First-principles data

In the lab, Zr2Cu (I4/mmm) shows a formation enthalpy of -32.85 kJ/mol (high-temperature calorimetry).
Q: What does r²SCAN give for Zr2Cu in P-62m?
A: The formation energy is -0.01 eV per atom.